{"compound": "Ag3Ir4", "space_group": "I4/mmm", "method": "LDA", "mean density of states in a window of roughly ±0.2 eV centred on EF [states/eV per atom]": 0.705}
{"compound": "Co2La2O5", "space_group": "Pbam", "method": "PBEsol", "remark": "doubtful", "E_f [eV per atom]": -2.3}
{"compound": "Cd2Pb2SSe3", "space_group": "Cm", "system": "under 1.5 GPa pressure", "method": "r2SCAN", "calculated minimum direct energy gap [eV]": 1.193}
{"compound": "Bi2GeHg", "space_group": "I-42d", "system": "uniaxially strained by -0.8% along [110]", "method": "mBEEF", "calculated E_gap [eV]": 0.0}
{"compound": "Ag2CdGeSe3Te", "space_group": "Cm", "system": "uniaxial strain ∥ [100]: +1%, transverse dimensions constant", "method": "MACE-MPA-0+D3(BJ) (machine-learned potential)", "strain-induced change in total energy [meV per atom]": 0.534, "longitudinal stress in uniaxial tension (+) or compression (−) [GPa]": 0.620}
{"compound": "Be4ZnS5", "space_group": "I-4m2", "method": "PBEsol", "orientationally averaged effective hole mass (harmonic average) [m0]": 0.517}
{"compound": "Pt2YZn3", "space_group": "P6/mmm", "method": "rMS-RPBEl", "remark": "doubtful: it includes the strain energy of another functional's geometry", "E_f [eV per atom]": -0.8}
{"compound": "CuNbO3", "space_group": "P2_1/c", "system": "+2% equibiaxial strain in (001)", "method": "PBEsol", "average volume per atom [Å³ per atom]": 11, "measured": "unstrained CuNbO3 (C2/m): volume = 13.54 Å³/atom (diffraction)"}
{"compound": "C2H6N10S2", "space_group": "P-1", "method": "r2SCAN+D3(BJ)", "remark": "doubtful: it includes the strain energy of another functional's geometry", "E_f [eV per atom]": 0.2}
{"compound": "Bi2Hf6Sn", "space_group": "P-62m", "system": "uniaxially strained by +1.5% along [0001]", "method": "r2SCAN", "mean lateral strain ε_lat [%]": -0.420}
{"compound": "KCuSe", "space_group": "P4/nmm", "method": "r2SCAN", "average volume per atom [Å³ per atom]": 23, "measured": "KCuSe (P63/mmc): volume = 24.06 Å³/atom (diffraction)"}
{"compound": "Ta5Al", "space_group": "C2/m", "system": "at 3 GPa", "method": "LDA", "mean density of states in a window of roughly ±0.2 eV centred on EF [states/eV per atom]": 0.829}
{"compound": "C12H16HgN2S8", "space_group": "C2/m", "method": "PET-OMAD-S+D3(BJ) (machine-learned potential)", "average volume per atom [Å³ per atom]": 13}
{"compound": "quaternary Heusler CoFeGaMn", "space_group": "F-43m", "system": "+1.5% biaxial strain in (001), no Poisson relaxation", "method": "OFR2", "magnetic moment per atom [μ_B/atom]": 1.3, "measured": "unstrained CoFeGaMn (F-43m): saturation moment per atom = 0.8 μB (5 K, SQUID magnetometry)"}
{"compound": "AgCdGaTe2Se", "space_group": "Cc", "system": "-1.5% biaxial strain in the (100) plane", "method": "HSE06", "calculated minimum direct energy gap [eV]": 1.005, "strain-induced change in total energy [meV per atom]": 3.813, "⟨σ∥⟩ (tension positive) [GPa]": -1.267}
{"compound": "CCr2N4Ti2Zr", "space_group": "Imm2", "method": "r2SCAN", "average volume per atom [Å³ per atom]": 10}